Simulation summary

CsSbTe2 (R-3m, No. 166) by PET-OMAD-S+D3(BJ) (machine-learned potential) (remark: without LO-TO splitting) -> ω_max(Γ) 159 1/cm
NiAu4Li (P4/mmm) by DFT (r2SCAN) (remark: without LO-TO splitting) -> ω_max(Γ) 371 1/cm
Au2BaGa2Sn4Sr (Amm2, No. 38) by DFT (PBEsol) (remark: without LO-TO splitting) -> ω_max(Γ) 204 1/cm
O3SnSr (Cmcm, No. 63), +1.6% strain along [100], no Poisson relaxation by DFT (PBEsol) (remark: without LO-TO splitting) -> ω_max(Γ) 646 1/cm
FeS (P63/mmc, No. 194) by DFT (r2SCAN) (remark: without LO-TO splitting) -> ω_max(Γ) 359 1/cm
YScIn2N4 (P4mm) by hybrid DFT (HSE06) (remark: without LO-TO splitting) -> ω_max(Γ) 637 1/cm
HfZn5 (Cmmm, No. 65) by MACE-MPA-0 (machine-learned potential) (remark: without LO-TO splitting) -> ω_max(Γ) 169 1/cm
MgMoO4 (Cmcm, No. 63) by optPBE-vdW (remark: without LO-TO splitting) -> ω_max(Γ) 926 1/cm
BeCuP (P63mc, No. 186) by SevenNet-l3i5 (machine-learned potential) (remark: without LO-TO splitting) -> ω_max(Γ) 631 1/cm
GaHfIr2 (I4/mmm, No. 139), -1.6% (001) biaxial strain by DFT (PBEsol) (remark: without LO-TO splitting) -> ω_max(Γ) 208 1/cm
La2Sn2S3OCl2 (Pm) by MACE-MPA-0 (machine-learned potential) (remark: without LO-TO splitting) -> ω_max(Γ) 399 1/cm
GeSb2Se2Te2 (R-3m), +2% biaxial strain in the (10-10) plane, other dimensions held by DFT (r2SCAN) (remark: without LO-TO splitting) -> ω_max(Γ) 172 1/cm
MgY2HfO6 (R-3), on the lattice of MgLa2HfO6 by hybrid DFT (HSE06) (remark: without LO-TO splitting) -> ω_max(Γ) 661 1/cm
Co2NiRu2 (P2/m, No. 10), biaxially strained by -3% in the (001) plane, cell otherwise fixed by DFT (PBEsol) (remark: without LO-TO splitting) -> ω_max(Γ) 308 1/cm
Au3InZr4 (P4/mmm, No. 123) by SevenNet-0 (machine-learned potential) (remark: without LO-TO splitting) -> ω_max(Γ) 165 1/cm
TaCo (Pm-3m) by DFT (PBEsol) (remark: not the ground state; without LO-TO splitting) -> ω_max(Γ) 178 1/cm
Mg2Cd5STe6 (R3m) by DFT (PBEsol) (remark: without LO-TO splitting) -> ω_max(Γ) 355 1/cm
AuCuPdZr (Pmmm, No. 47) by DFT (PBEsol) (remark: without LO-TO splitting) -> ω_max(Γ) 180 1/cm
In2TiH6 (C2/m) by r²SCAN+rVV10 (remark: without LO-TO splitting) -> ω_max(Γ) 1556 1/cm
BaLi2Ni3 (P6/mmm, No. 191) by MACE-MPA-0 (machine-learned potential) (remark: without LO-TO splitting) -> ω_max(Γ) 377 1/cm
NbO7Sc2V (Cm, No. 8) by PET-OMat-S (machine-learned potential) (remark: without LO-TO splitting) -> ω_max(Γ) 934 1/cm
HfLu2MgO6 (R-3, No. 148) by DFT (r2SCAN) (remark: without LO-TO splitting) -> ω_max(Γ) 693 1/cm
lonsdaleite (C) (P63/mmc) by DFT (r2SCAN) (remark: without LO-TO splitting) -> ω_max(Γ) 1328 1/cm [experimental value: C (diamond, Fd-3m): highest zone-centre phonon = 1332 cm⁻¹ (single crystal, T2g, Raman)]
ScSbS2F2 (Pmn21) by r²SCAN+D3(BJ) (remark: without LO-TO splitting) -> ω_max(Γ) 559 1/cm
MoPd3 (R-3m, No. 166) by DFT (PBEsol) (remark: without LO-TO splitting) -> ω_max(Γ) 240 1/cm
AgB2Ir2Sc (Cmmm, No. 65) by DFT (PBEsol) (remark: without LO-TO splitting) -> ω_max(Γ) 668 1/cm
NaCl-type CdSe by vdW-DF3-opt1 (remark: without LO-TO splitting) -> ω_max(Γ) 98 1/cm [experimental value: CdSe (wurtzite, P63mc): zone-centre TO phonon = 170 cm⁻¹ (E1)]
Al4As3Sb (P-4m2, No. 115) by PET-OMAD-S (machine-learned potential) (remark: without LO-TO splitting) -> ω_max(Γ) 368 1/cm
r-BN, -1% (0001) biaxial strain by rev-vdW-DF2 (remark: without LO-TO splitting) -> ω_max(Γ) 1400 1/cm [experimental value: unstrained BN (rhombohedral, ABC stacking, R3m): highest zone-centre phonon = 1366 cm⁻¹ (powder, Raman spectroscopy)]
FeRuScZr (F-43m, No. 216) by DFT (PBEsol) (remark: without LO-TO splitting) -> ω_max(Γ) 263 1/cm
AgAuInPd (I-4m2, No. 119), -2.4% (100) biaxial strain by DFT (r2SCAN) (remark: without LO-TO splitting) -> ω_max(Γ) 169 1/cm
AsGa3InN3 (Cm, No. 8), +3% (010) biaxial strain by DFT (PBEsol) (remark: without LO-TO splitting) -> ω_max(Γ) 557 1/cm